Computed values

Ca3PBrCl2 (P4/mmm) was studied in BLYP, where its elastic constant C33 equals 84.73 GPa, its elastic constant C44 equals 20.12 GPa, its isotropic Poisson ratio (VRH) equals 0.226, its polycrystalline longitudinal sound velocity equals 5.228 km s⁻¹, its aggregate shear-wave velocity VS equals 3.111 km s⁻¹ and its Debye temperature from elastic wave velocities equals 334.3 K.
Within HSE06+D3(BJ), WSnS2Se2 (R3m) (at 3 GPa) (remark: doubtful) is found to have a calculated band gap of 0.24 eV.
Si6H16O4P2 (P-1) was studied in r2SCAN+D3(BJ), where its direction-averaged hole mass mh (harmonic mean) equals 1.827 m0.
C10H8 (P21/c) (at 0.5 GPa) was studied in TASK, where its conduction-band effective mass equals 3.91 m0.
Within HSE, RhIn2 (Fm-3m) is found to have a mean density of states in a window of roughly ±0.2 eV centred on EF of 0.424 states/eV per atom, an average electron speed at the Fermi level of 10.55 10⁵ m/s, a Hill-averaged shear modulus GH of 31.93 GPa, an aggregate Young's modulus Y (VRH) of 86.99 GPa, an elastic constant C11 of 148.7 GPa and an elastic constant C12 of 83.72 GPa.
CrRh2Sn (I4/mmm) was studied in LDA, where its E_f equals -0.25 eV atom⁻¹.
Within OFR2, Lu3C2 (P-3m1) (lattice parameters set to Sc3C2 values) is found to have a mean density of states in a window of roughly ±0.2 eV centred on EF of 0.832 states/eV per atom.
ScCo2Ga (Cmcm) was studied in MACE-MPA-0 (machine-learned potential) (remark: doubtful: it relaxed to a cell whose proportions differ from the given one's by over 8%; without LO-TO splitting), where its top zone-centre optical mode equals 237 cm^-1.
Within vdW-DF-C09, Co6NiTa2V2 (P3m1) is found to have a mean density of states in a window of roughly ±0.4 eV centred on EF of 0.918 states/eV per atom.
In the lab, CaFeOS (polar hexagonal layered, CaZnOS type, P63mc) shows a band gap of 1.43 eV (powder, diffuse reflectance UV-visible spectroscopy). CaFeOS (Cmc21) was studied in PBEsol+DMFT, where its calculated band gap equals 2.23 eV.
Within MVS, ScMnGe (Pnma) is found to have a mean density of states in a window of roughly ±0.4 eV centred on EF of 0.643 states/eV per atom and a largest local magnetic moment (spin contribution) of 3.463 Bohr magnetons.
Ti2Ta3Si4 (P21/c) was studied in r²SCAN, where its density equals 8.891 g/cm3, its avg. NN distance rNN equals 2.520 Å, its a equals 6.732 Å, its b-axis length equals 6.754 Å, its c lattice constant equals 6.538 Å and its cell angle beta (conventional cell) equals 109.3 deg.
Within LDA, TiZr3S4Se4 (P3m1) (remark: doubtful: it includes the strain energy of another functional's geometry) is found to have an E_f of -1.45 eV atom⁻¹.
Within GGA-PBEsol, RbLiMgSe2 (I-4m2) is found to have a lowest ω_opt(Γ) (< 0 if imaginary) of 54.12 cm^-1.
As measured, Pu (α, P21/m) has a density of 19.816 g/cm³ (294 K, X-ray density). Within GGA-PBEsol, plutonium (P6_3/m) (remark: doubtful) is found to have an a of 5.958 Å, a c lattice constant of 4.962 Å, a density of 21.25 g/cm3 and an avg. NN distance rNN of 2.390 Å.
Within HSEsol, LaAgSeSO8 (P3m1) (+2.4% equibiaxial strain in (0001), other strain components zero) is found to have a calculated band gap of 4.79 eV.
MgZrRuRh (P-42m) was studied in r²SCAN, where its compression modulus equals 159 GPa.
NiFe (R-3m) was studied in SevenNet-l3i5 (machine-learned potential), where its relative energy E_rel (reference: P42/mmc structure) equals 48.25 meV per atom.
In experiments on TiZrO4 (Pbcn), the refractive index is 2.2 (film, at 500 nm). Within GGA-PBEsol, TiZrO4 (C2/m) (under uniaxial strain of +3% in the [001] direction) is found to have a strong-absorption onset (α = 10 μm⁻¹) of 3.477 eV, a R at 589 nm of 17.90 %, an index of refraction n for 589 nm light of 2.467, an Im(ñ) at 589 nm of 0.000, an index of refraction n for 193 nm light of 1.997 and an Im(ñ) at 193 nm of 1.166.
Within GGA-PBEsol, Sr4TeSe3 (I4/mmm) is found to have a calculated band gap of 1.90 eV.
Within DSH, TlAgMnSnBr6 (R3) is found to have a calculated band gap of 3.72 eV.
Sc2Ti6AsP3 (Amm2) was studied in PET-OMAD-S (machine-learned potential), where its E_f equals -1.11 eV atom⁻¹.
Within r²SCAN, Mo3Al4 (I4/mmm) is found to have a cell volume per atom of 15.2 Å³/atom.
Cd4Sn3S7 (Imm2) was studied in LDA, where its cell volume per atom equals 21.0 Å³/atom.